Calculated properties

Stillinger-Weber (force field) run on Hg3Cd5Te8 (Cm, monoclinic) (remark: without LO-TO splitting) finished: highest zone-center phonon = 200 cm⁻¹
SevenNet-0 (machine-learned potential) run on magnesium metasilicate (C2/m, monoclinic), [010] axis strained by +2.25%, remaining dimensions unchanged (remark: without LO-TO splitting) finished: highest zone-center phonon = 997 cm⁻¹; vs lab value: unstrained MgSiO3 (R-3): highest zone-centre phonon = 802 cm⁻¹ (powder, 293 K, Raman spectroscopy)
MACE-MPA-0 (machine-learned potential) run on Al12Nb3Sc (P4mm, tetragonal) (remark: without LO-TO splitting) finished: highest zone-center phonon = 364 cm⁻¹
EAM (force field) run on alpha-titanium (remark: without LO-TO splitting) finished: highest zone-center phonon = 288 cm⁻¹
DFT-PBEsol run on cubic boron arsenide, shear strain of +2.25% between the [001] and [110] directions (remark: without LO-TO splitting) finished: highest zone-center phonon = 702 cm⁻¹; vs lab value: unstrained BAs (zinc blende, F-43m): highest zone-centre phonon = 698 cm⁻¹ (single crystal, 294 K, Raman spectroscopy)
DFT-PBEsol run on 8H-zinc sulfide (remark: without LO-TO splitting) finished: highest zone-center phonon = 339 cm⁻¹; vs lab value: ZnS (F-43m): highest zone-centre phonon = 276.9 cm⁻¹ (inelastic neutron scattering at room temperature)
DFT-r2SCAN run on CrSi2 (P6422), +2.4% uniaxial strain along [0001], other dimensions held (remark: without LO-TO splitting) finished: highest zone-center phonon = 470 cm⁻¹; vs lab value: unstrained CrSi2 (P6422): highest zone-centre phonon = 456 cm⁻¹ (single crystal, 295 K, circularly polarised Raman)
PET-OMat-S (machine-learned potential) run on Co2Cu2Ag (R3m, rhombohedral) (remark: without LO-TO splitting) finished: highest zone-center phonon = 256 cm⁻¹